Calculated properties

Compound	Symmetry	Functional	Bulk modulus K [GPa]	experiment
KVO2(OH)2	P2_12_12_1, no. 19	r²SCAN	26	-
Bi2BeV2O9	Cmc2_1, no. 36	r2SCAN+rVV10	60	-
Nb4Mo10P7S14	P6_3, no. 173	r2SCAN+rVV10	72	-
HfSn2S6	P-31m	r2SCAN+rVV10	34	-
TiGeO4	P2/c, no. 13	r²SCAN	248	-
Ti2Fe4GeSi	P4/mmm, no. 123	r²SCAN	238	-
CaNi2O5	P-1, no. 2	r2SCAN+U+rVV10	137	-
BiCu2SbS4	Cm, no. 8	r2SCAN+D4	44	-
SrLaMgTaO6	P2_1, no. 4	r²SCAN	149	-
MgIn3As3Te	R3m, no. 160	r2SCAN+rVV10	53	-
Li5Bi4S9	I4/mmm, no. 139	r2SCAN+rVV10	52	-
CeCuSi	P6_3/mmc, no. 194	r²SCAN	79	-
W3OsC2	P-6m2, no. 187	r²SCAN	380	-
PrNi2Sb2	P4/nmm, no. 129	r²SCAN	106	-
TlBiS2	P6_3/mmc, no. 194	r²SCAN	46	TlBiS2 (R-3m): bulk modulus = 37.6 GPa
K2Hf2SnO7	Pnma, no. 62	r²SCAN	95	-
Cu3PtAl4Te8	P-4, no. 81	r2SCAN+rVV10	61	-
MgNi2O4	P4_122, no. 91	r2SCAN+U	181	-
Ag2MgSiSe4	I-42m	r2SCAN+rVV10	57	-
Pb3BiTe4	Pm-3m	r2SCAN+rVV10	46	-
PbInTe2	R-3m, no. 166	r2SCAN+rVV10	46	-
Ni4GeO6	Pmma, no. 51	r2SCAN+U	179	-
GdScS3	Pnma	r²SCAN	80	-
Ba6Mg19Al4	F-43m, no. 216	r²SCAN	25	-
FeIrO4	Cmmm, no. 65	r²SCAN	216	-
Mg12SbTe10I	P-42m, no. 111	r2SCAN+rVV10	37	-
Zn15Al	P-6m2, no. 187	r2SCAN+rVV10	86	-
perovskite SmTiO3	-	r²SCAN	192	-
HoCuZn2O4	P-3m1, no. 164	r²SCAN	136	-
Hf12Re5Os4Ag5	P4/m, no. 83	r²SCAN	178	-
La12Pd24Zn8Ga	Pm-3m, no. 221	r²SCAN	95	-
Ba3PtO4	Cmm2, no. 35	r²SCAN	90	-